## hexagonal boron nitride (BN) in P-6m2
LDA results
remark: without LO-TO splitting
highest phonon wavenumber at q = 0 (without LO–TO splitting): 1395 cm^-1
experimental value: BN (hexagonal, AA' stacking, P63/mmc): highest zone-centre phonon 1366 cm⁻¹ (Raman spectroscopy)

## tetragonal La2CH2 in I-4m2
PBEsol results
remark: without LO-TO splitting
highest phonon wavenumber at q = 0 (without LO–TO splitting): 1229 cm^-1

## rhombohedral Li2HgSi2O6 in R-3
MACE-MPA-0 (machine-learned potential) results
remark: without LO-TO splitting
highest phonon wavenumber at q = 0 (without LO–TO splitting): 1006 cm^-1

## trigonal Ge2SeTe in P3m1
PET-OMat-S (machine-learned potential) results
remark: without LO-TO splitting
highest phonon wavenumber at q = 0 (without LO–TO splitting): 206 cm^-1

## trigonal AgMgGa2Ge2 in P3m1
PET-OMat-S (machine-learned potential) results
remark: without LO-TO splitting
highest phonon wavenumber at q = 0 (without LO–TO splitting): 191 cm^-1

## monoclinic InGa4YN6 in Cm
GFN1-xTB (tight binding) results
remark: without LO-TO splitting
highest phonon wavenumber at q = 0 (without LO–TO splitting): 600 cm^-1

## sphalerite (zinc monosulfide), +2% uniaxial strain along [111], other dimensions held
Stillinger-Weber (force field) results
remark: without LO-TO splitting
highest phonon wavenumber at q = 0 (without LO–TO splitting): 466 cm^-1
experimental value: unstrained ZnS (F-43m): highest zone-centre phonon 277 cm⁻¹ (Raman scattering at room temperature)

## trigonal Sn2GeSi in P3m1, +1.5% biaxial strain in the (0001) plane, other dimensions held
LDA results
remark: without LO-TO splitting
highest phonon wavenumber at q = 0 (without LO–TO splitting): 340 cm^-1

## lithium bromide (LiBr), freestanding sheet
LAK results
remark: doubtful; without LO-TO splitting
highest phonon wavenumber at q = 0 (without LO–TO splitting): 648 cm^-1

## rhombohedral BiSbSeTe2 in R3m
PBEsol+D3(BJ) results
remark: without LO-TO splitting
highest phonon wavenumber at q = 0 (without LO–TO splitting): 176 cm^-1

## rhombohedral Hf3Si3N8 in R3
PET-MAD-S 1.6+D3(BJ) (machine-learned potential) results
remark: without LO-TO splitting
highest phonon wavenumber at q = 0 (without LO–TO splitting): 916 cm^-1

## Zn2SeTe in P3m1, +3% uniaxial strain along [0001]
SevenNet-l3i5 (machine-learned potential) results
remark: without LO-TO splitting
highest phonon wavenumber at q = 0 (without LO–TO splitting): 181 cm^-1

## hcp osmium
MACE-MPA-0 (machine-learned potential) results
remark: without LO-TO splitting
highest phonon wavenumber at q = 0 (without LO–TO splitting): 171 cm^-1

## hexagonal-diamond germanium in P63/mmc
r2SCAN results
remark: without LO-TO splitting
highest phonon wavenumber at q = 0 (without LO–TO splitting): 299 cm^-1
experimental value: highest zone-centre phonon 299 cm⁻¹ (4-layer polytype, powder, Raman)

## B2 YAg
LDA results
remark: without LO-TO splitting
highest phonon wavenumber at q = 0 (without LO–TO splitting): 128 cm^-1

## ScNbSi2 in Pmn21
PET-MAD-S 1.6 (machine-learned potential) results
remark: without LO-TO splitting
highest phonon wavenumber at q = 0 (without LO–TO splitting): 427 cm^-1